Simulation summary

Within r2SCAN+rVV10, Np2AuI8 (P-1, #2) is found to have a Np magnetic moment of 3.48 μ_B.
Within r2SCAN meta-GGA, Pd14VHf (P4/mmm, #123) is found to have a V magnetic moment of 1.62 μ_B.
Within r2SCAN meta-GGA, AlHfRh2 (Fm-3m, #225) is found to have a Rh magnetic moment of 0.14 μ_B.
Within r2SCAN meta-GGA, U2Co2In (P4/mbm) is found to have a U magnetic moment of 1.89 μ_B and a Co magnetic moment of -0.94 μ_B.
Within r2SCAN meta-GGA, La3Ni8Rh (R-3m) is found to have a Rh magnetic moment of 0.04 μ_B.
Ti2Co2RhIrAl2 (P-4m2) was studied in r2SCAN meta-GGA, where its Rh magnetic moment equals -0.10 μ_B and its Ir magnetic moment equals 0.08 μ_B.
In3Ni2Ti3 (P-62m, #189) was studied in r2SCAN meta-GGA, where its Ti magnetic moment equals 0.33 μ_B and its Ni magnetic moment equals 0.35 μ_B.
TiNbMn2 (P4/mmm) was studied in r2SCAN meta-GGA, where its Ti magnetic moment equals -0.42 μ_B, its Nb magnetic moment equals -0.35 μ_B and its Mn magnetic moment equals 0.84 μ_B.
Within r2SCAN meta-GGA, WFePd14 (P4/mmm) is found to have a W magnetic moment of -0.11 μ_B and a Fe magnetic moment of 3.58 μ_B.
Within r2SCAN meta-GGA, Eu2H5 (I41/amd) is found to have a Eu magnetic moment of 6.36 μ_B.
Within r2SCAN meta-GGA, Fe4V (I4/m, #87) is found to have a V magnetic moment of -1.64 μ_B and a Fe magnetic moment of 2.63 μ_B.
CrCoRuGe (F-43m) was studied in r2SCAN meta-GGA, where its Cr magnetic moment equals 2.11 μ_B, its Co magnetic moment equals 1.20 μ_B, its Ru magnetic moment equals -0.18 μ_B and its Ge magnetic moment equals -0.04 μ_B.
Within r2SCAN meta-GGA, Zn2Ir3Ba (P6/mmm, #191) is found to have an Ir magnetic moment of 0.26 μ_B.
Rh2FeV (P4/mmm, #123) was studied in r2SCAN meta-GGA, where its V magnetic moment equals -1.34 μ_B, its Fe magnetic moment equals 3.18 μ_B and its Rh magnetic moment equals 0.42 μ_B.
Within r2SCAN+U, MoRb3F8 (Cmc21, #36) is found to have a Mo magnetic moment of 0.57 μ_B.
Experimentally, Pd3Co (alloy, Fm-3m) has an ordered moment of 2 μB (for Co, neutron diffuse scattering). Within r2SCAN meta-GGA, Pd3Co (I4/mmm, #139) is found to have a Co magnetic moment of 2.36 μ_B.
Within r2SCAN meta-GGA, CuPuAsO (P4/nmm, #129) is found to have a Pu magnetic moment of 4.04 μ_B, a Cu magnetic moment of -0.08 μ_B, an As magnetic moment of -0.10 μ_B and an O magnetic moment of -0.06 μ_B.
Within r2SCAN meta-GGA, hexagonal europia is found to have a Eu magnetic moment of 5.95 μ_B.
NiFe2W (P4/mmm, #123) was studied in r2SCAN meta-GGA, where its W magnetic moment equals -0.63 μ_B, its Fe magnetic moment equals 1.73 μ_B and its Ni magnetic moment equals -0.40 μ_B.
VCaNaF6 (P42nm, #102) was studied in r2SCAN+U, where its V magnetic moment equals 1.54 μ_B.
Within r2SCAN meta-GGA, IrCo2Cr (Cmcm, #63) is found to have a Cr magnetic moment of -2.68 μ_B, a Co magnetic moment of 1.76 μ_B and an Ir magnetic moment of 0.54 μ_B.
Within r2SCAN meta-GGA, Pd14MnZr (P4/mmm, #123) is found to have a Zr magnetic moment of -0.05 μ_B and a Mn magnetic moment of 4.21 μ_B.
Tl3CrU2S6 (C2/m) was studied in r2SCAN+rVV10, where its Cr magnetic moment equals 3.45 μ_B and its U magnetic moment equals 2.21 μ_B.
Within r2SCAN meta-GGA, Ba2BiRhO6 (Fm-3m) is found to have a Rh magnetic moment of 0.93 μ_B and an O magnetic moment of 0.12 μ_B.